Computed values

| formula | symmetry | case | method | remark | result | measured |
|---|---|---|---|---|---|---|
| InGa5P3As3 | P3m1, trigonal | at a pressure of 3 GPa | PBE | - | unit-cell edge length a 3.975 Å; c lattice constant 19.50 Å; calculated density 4.862 g/cm³; average nearest-neighbor distance 2.398 Å; minimum first-shell distance around As 2.441 Å; longest As bond length in the first coordination shell 2.623 Å | - |
| Hf2Zr3S10 | - | two-dimensional crystal | r²SCAN | - | lowest optical phonon frequency at Γ (imaginary shown as negative) 28.34 cm⁻¹ | - |
| brannerite-type thorium titanate | - | - | HSE06 | - | computed band gap 4.61 eV | - |
| GaAlN2 | P3m1 | -1.5% biaxial strain in the (0001) plane | HSE06@PBE | - | computed Eg (direct) 3.780 eV | - |
| orthorhombic tridymite (SiO2) | C2221 | - | HSE06@PBE | - | computed Eg (direct) 7.352 eV | SiO2 (P42/mnm): optical gap = 8.75 eV (single crystal, 290 K, optical absorption threshold) |
| Sc4InN5 | R-3m | -0.75% uniaxial strain along [11-20] | PET-MAD-S 1.6 (machine-learned potential) | - | cell volume per atom 11.5 Å^3/atom | - |
| AuBiSe2 | P3m1, trigonal | at a pressure of 8 GPa | PBE+D3(BJ) | - | electronic DOS in a window of about ±0.2 eV centered on the Fermi energy 0.702 states/eV per atom | - |
| CsCl-type cobalt aluminide | - | +2% [111] uniaxial strain | PBE | - | cell volume per atom 11.7 Å^3/atom | - |
| EuPtAlZn2 | Imm2 | - | PBEsol | - | cell volume per atom 18.7 Å^3/atom | - |
| delta2-molybdenum mononitride | - | - | PBEsol | - | electronic DOS in a window of about ±0.2 eV centered on the Fermi energy 0.465 states/eV per atom; Fermi-surface average of vF 6.985 10⁵ m/s | - |
| InGa3O6 | Cm, monoclinic | +2.4% [001] uniaxial strain | GFN1-xTB (tight binding) | - | strain energy per atom 3.386 meV/atom; applied uniaxial stress (σ > 0 for tension) 3.793 GPa | - |
| Ti2RhCu | P4/mmm, tetragonal | - | MACE-MPA-0 (machine-learned potential) | - | lowest optical phonon frequency at Γ (imaginary shown as negative) 96.86 cm⁻¹ | - |
| GaP (gallium phosphide) | - | - | GW (G0W0 from PBE) | - | computed band gap 2.10 eV | band gap = 2.25 eV (zincblende, indirect) |
| bcc iron | Im-3m, cubic | - | CHGNet 0.3.0 (machine-learned potential) | - | polycrystalline shear modulus in the Voigt-Reuss-Hill approximation 25.62 GPa; Hill Young's modulus EH 71.30 GPa; elastic constant C11 111.3 GPa; elastic constant C12 108.3 GPa; elastic constant C44 78.40 GPa; ν_VRH 0.391 | shear modulus = 81 GPa (bcc), Young's modulus = 212 GPa (polycrystal, 293 K, flexural resonance), C11 = 226 GPa (α, 298 K), C12 = 141 GPa (α, bcc, single crystal, 298 K), C44 = 116 GPa (α, 298 K), Poisson's ratio = 0.29 (α, bcc) |
| Sn4S5Se3 | Pm, monoclinic | - | PBE+D3(BJ) | - | hole conductivity effective mass (directional harmonic mean) 0.589 m0 | - |
| Lu4Bi3P | Pm-3m, cubic | - | revTPSS | doubtful | longitudinal sound speed in the polycrystalline material 3.466 km/s; vt (polycrystal) 2.038 km/s; Debye temperature derived from elastic moduli 223.8 K | - |
| Eu2SeTe | R-3m, rhombohedral | +1.6% (0001) biaxial strain | PBE | - | cell volume per atom 31.9 Å^3/atom | - |
| Cr4PtSi | Pccm, orthorhombic | - | PBE | - | enthalpy of formation 0.04 eV atom⁻¹ | - |
| ScGe2SbS5 | P3m1 | - | LDA | - | electron effective mass m* 0.78 m0 | - |
| Ga3AlAs4 | Cm, monoclinic | -1% (001) biaxial strain | PBEsol | without LO-TO splitting | top zone-centre optical mode 365 cm⁻¹ | - |
| TiN (titanium nitride) | - | -1.5% (001) biaxial strain | MEAM (force field) | without LO-TO splitting | top zone-centre optical mode 590 cm⁻¹ | - |
| Ge2BiSb3Te8 | Cm, monoclinic | at a pressure of 4.5 GPa | LDA | - | cell volume per atom 27.1 Å^3/atom | - |
| HfSn2S3Se3 | Cm, monoclinic | - | r2SCAN+rVV10 | - | enthalpy of formation -0.87 eV atom⁻¹ | - |
| HfVNb2Si8 | Imm2, orthorhombic | - | PBEsol | - | enthalpy of formation -0.48 eV atom⁻¹ | - |